First-principles data

* Fe2Bi5O12 in P-1, S substituting for O (site 3 of 4), 1 in 24: HSE (remark: not the ground state; doubtful: it includes the strain energy of another functional's geometry) substitution energy 1.59 eV
* TeAsCl, two-dimensional (2D) nanosheet: HSE12s calculated widest DOS gap near the Fermi level EF 2.430 eV, calculated occupied-unoccupied gap 2.430 eV
* Y3CuGeSe7 in P63: HSE calculated widest DOS gap near the Fermi level EF 2.097 eV, calculated occupied-unoccupied gap 2.097 eV
* MgZr2Au3, (101) film, about 12 Å thick ({301} on the underlying tetragonal axes), with Hg for the outermost Au: HISS E_vac − EF 3.81 eV
* Ti2Pt2SSe7 in P3m1, Sb substituting for Se (site 6 of 7), 1 in 21: PET-MAD-S 1.6 (machine-learned potential) (remark: doubtful: it includes the strain energy of another functional's geometry) substitution energy 2.06 eV
* MoCoNi2Si5 in Imm2, (010) surface, 7.6 Å film: GGA-PBEsol calculated Eg 0.00 eV
* ScInCrWO8 in P3m1: N12 (remark: doubtful: it includes the strain energy of another functional's geometry) formation energy per atom -2.08 eV/atom
* Zr2Ti3O5 in C2/m: PBEsol+DMFT maximum dynamically screened moment of a d shell in the paramagnetic state 0.179 μB, maximum instantaneous local moment of a d shell 1.502 μB, QP mass enhancement 1.232
* Pb3SnSe4 in I4/mmm: GGA-PBEsol V/N 27.9 Å^3/atom
* ordered In0.25Ga0.75As0.25Sb0.75 in Cm, (010)-oriented surface, 11.0 Å slab: r²SCAN surface energy σ 0.30 J/m^2
* MnCu3N in Pm-3m: LDA density of states N(E) averaged over approximately EF ± 0.4 eV 0.692 states/eV per atom, spin polarization P close to the Fermi level -52.75 %, maximum site-projected spin moment 3.622 μB
* Ba2SrSn2Sb4 in C2/m, (010) surface, 8.0 Å film: r²SCAN+rVV10 density of states N(E) averaged over approximately EF ± 0.2 eV 0.235 states/eV per atom
* In2Si2O7 in C2/m, Mo substituting for In, 1 in 6: GGA-PBEsol (remark: doubtful: two programs disagree under PBEsol) maximum site-projected spin moment 1.822 μB
* YBiO3 in C2/c, Sn_Bi, 1 of 8 replaced: HSE (remark: doubtful) calculated widest DOS gap near the Fermi level EF 1.611 eV [measured: YBiO3 (defective fluorite-type cubic, Fm-3m): smallest direct gap = 3.6 eV (film, spectroscopic ellipsometry and optical transmission)]
* CrMn2Ga in P4/mmm: r²SCAN (remark: doubtful) formation energy per atom -0.12 eV/atom
* Ru4FeGa5 in P4/mmm, (101)-oriented surface, 11.7 Å slab: r²SCAN density of states N(E) averaged over approximately EF ± 0.2 eV 0.652 states/eV per atom, spin polarization P close to the Fermi level -28.72 %, maximum site-projected spin moment 2.575 μB
* Cs3YF6 in P-1, O substituting for F (site 1 of 3), 1 in 18: r²SCAN (remark: doubtful: it includes the strain energy of another functional's geometry) substitution energy 4.06 eV
* Ba2CdP2 in Cmc21: GAM calculated Eg 0.95 eV
* CuAg3Hf2P4 in Cm: HSE (remark: doubtful: it includes the strain energy of another functional's geometry) mixing energy relative to Cu2HfP2 and Ag2HfP2 in the P-3m1 structure 12.48 meV per atom
* MnFeGe in Pnma, (100)-oriented surface, 12.8 Å slab: HSE net spin moment 2.01 μ_B/atom
* Fe3CoPtNi5 in Pm: r²SCAN (remark: doubtful: it includes the strain energy of another functional's geometry) mixing energy relative to Fe3Pt2Ni5 and Fe3Co2Ni5 in the P2/m structure 6.536 meV per atom
* TiMo2S5Se in Cm, sheet, 2 layers: HSE06+D3(BJ) (remark: doubtful: this k-mesh is coarse for a metal) electron affinity χ 5.87 eV
* Mn5Ga6 in Immm, (001)-oriented surface, 5.9 Å slab: r²SCAN E_vac − EF 4.36 eV
* TaFeSi in Pnma: LDA density of states N(E) averaged over approximately EF ± 0.4 eV 0.734 states/eV per atom
* TaCo3 in I4/mmm, (100)-oriented surface, 7.2 Å slab: r²SCAN net spin moment 0.81 μ_B/atom
* ordered Hf0.75Ti0.25Al2 in R3m, Nb_Ti, 1 of 4 replaced: GGA-PBEsol substitution energy 0.18 eV
* Mn2Pd3AgAu5 in Cm: GGA-PBEsol formation energy per atom -0.13 eV/atom
* ScTiN in Pnma, (100)-oriented surface, 8.0 Å slab: HSE (remark: doubtful: it includes the strain energy of another functional's geometry) surface energy σ 1.79 J/m^2
* ordered HfTa0.5Nb1.5N3 in P3m1: GGA-PBEsol density of states N(E) averaged over approximately EF ± 0.4 eV 0.276 states/eV per atom
* Rb3NiO2 in P42/mnm, (100)-oriented surface, 9.3 Å slab: GGA-PBEsol surface energy σ 0.41 J/m^2
* RbZnInAs2 in C2/m: r²SCAN formation energy per atom -0.48 eV/atom
* Nb2WCrC2 in P4mm, neutral Nb-on-W antisite, 24-atom cell: r²SCAN average displacement of first-nearest-neighbor atoms away from the defect site 0.031 Å, largest host-atom relaxation distance 0.033 Å